First-principles data

hybrid DFT (HSE06) gives Pd2N2F3 (C2/m) a largest sphere-integrated Pd moment magnitude of 0.37 μB.

hybrid DFT (HSE06) gives Li2MoO6U (P1) a largest sphere-integrated Mo moment magnitude of 1.02 μB.

hybrid DFT (HSE06) gives Cu<sub>3</sub>Pd<sub>3</sub>S<sub>8</sub> (R-3m, No. 166) a largest sphere-integrated Cu moment magnitude of 0.52 μB.

hybrid DFT (HSE06) gives LaZnFe2O6 (Pm) a largest sphere-integrated Fe moment magnitude of 3.86 μB.

In the lab, CuO (C2/c) shows an ordered moment of 0.68 μB (for Cu, roughly, at a low temperature). hybrid DFT (HSE06) gives CuO (cupric oxide) (C2/m, No. 12) a largest sphere-integrated Cu moment magnitude of 0.72 μB and a largest sphere-integrated O moment magnitude of 0.14 μB.

hybrid DFT (HSE06) predicts that Na2MgMnF6 (P21/c) has a largest sphere-integrated Mn moment magnitude of 4.27 μB.

hybrid DFT (HSE06) predicts that BaRh(PO<sub>4</sub>)<sub>2</sub> (C2/m, No. 12) has a largest sphere-integrated Rh moment magnitude of 0.54 μB.

hybrid DFT (HSE06) predicts that ordered Hg<sub>0.5</sub>Zn<sub>0.5</sub>NiF<sub>4</sub> (Cmmm, No. 65) has a largest sphere-integrated Ni moment magnitude of 1.76 μB.